First-principles data

Calculations on hexagonal IrCsS2 (P63/mmc) with LDA yield a formation enthalpy of -0.9 eV/atom.
With PBEsol, we obtain for rhombohedral GaIn2B6 (R-3m) a formation enthalpy of 0.5 eV/atom.
Calculations on TaMoRu3Ag3 (P-6m2) with rev-vdW-DF2 yield a formation enthalpy of 0.3 eV/atom.
With PET-OMat-S (machine-learned potential), we obtain for Ni3Sn-type Al3La (P63/mmc) a formation enthalpy of -0.5 eV/atom. In the lab, Al3La (P63/mmc) shows a formation enthalpy of -176 kJ/mol, or -0.456 eV/atom (powder, direct calorimetry).
With PBEsol, we obtain for trigonal Al4AsN3 (P3m1) a formation enthalpy of -1.0 eV/atom.
With SevenNet-l3i5 (machine-learned potential), we obtain for rhombohedral GaAl6P3As4 (R3m) a formation enthalpy of -0.5 eV/atom.
Calculations on rhombohedral Al2Ga3N2P3 (R3m) with PBEsol yield a formation enthalpy of -0.3 eV/atom.
With PET-OMat-S (machine-learned potential), we obtain for ScLaYAg (P4mm) a formation enthalpy of -0.1 eV/atom.
Calculations on orthorhombic TiRu2HfO8 (Cmmm) with PBEsol yield a formation enthalpy of -2.2 eV/atom.
With LAK, we obtain for tetragonal ZrAl (P4/nmm) a formation enthalpy of -0.2 eV/atom. Experimentally, ZrAl (Cmcm) has a formation enthalpy of -0.44 eV/atom.
With AM05, we obtain for tetragonal GaMn2Ge (I4mm) (remark: doubtful: it includes the strain energy of another functional's geometry) a formation enthalpy of 0.1 eV/atom.
Calculations on monoclinic PtLi2O3 (C2/m) with TM (remark: doubtful: the cell isn't fully relaxed) yield a formation enthalpy of -1.4 eV/atom.
With PET-OMAD-S (machine-learned potential), we obtain for rhombohedral Ge3SnS3Se (R3m) a formation enthalpy of -0.3 eV/atom.
With r2SCAN, we obtain for Ni2AuAg (Fm-3m) a formation enthalpy of 0.2 eV/atom.
With TPSS, we obtain for monoclinic Ru2Mo2VTi3N4 (C2) (remark: doubtful: it includes the strain energy of another functional's geometry) a formation enthalpy of -0.7 eV/atom.
With PET-OMat-S (machine-learned potential), we obtain for monoclinic Al3BN2As2 (Cm) a formation enthalpy of -0.5 eV/atom.
Calculations on trigonal PdNaRbC2 (P3m1) with PET-OMAD-S (machine-learned potential) yield a formation enthalpy of 0.1 eV/atom.
Calculations on cubic AuRuHf2 (Fm-3m) with LDA yield a formation enthalpy of -0.5 eV/atom.
Calculations on orthorhombic GaAlIn2Sc8 (Imm2) with optB86b-vdW (remark: doubtful: it includes the strain energy of another functional's geometry) yield a formation enthalpy of -0.4 eV/atom.
With r2SCAN+rVV10, we obtain for PdO2 (P-3m1) a formation enthalpy of -0.5 eV/atom.
Calculations on tetragonal InCu2BS4 (I-4) with PBEsol+D3 (remark: doubtful: it includes the strain energy of another functional's geometry) yield a formation enthalpy of -0.5 eV/atom.
With LDA, we obtain for ZrCoZnIn (F-43m) (remark: doubtful: it includes the strain energy of another functional's geometry) a formation enthalpy of -0.3 eV/atom.
With r2SCAN+SOC, we obtain for Sn3Te4 (R-3m) (remark: doubtful: it includes the strain energy of another functional's geometry) a formation enthalpy of -0.2 eV/atom.
With TM, we obtain for hexagonal Re2N (P63/mmc) a formation enthalpy of 0.0 eV/atom. Measurements on Re2N (phase not stated) find a formation enthalpy of 4.1 kJ/mol (298 K).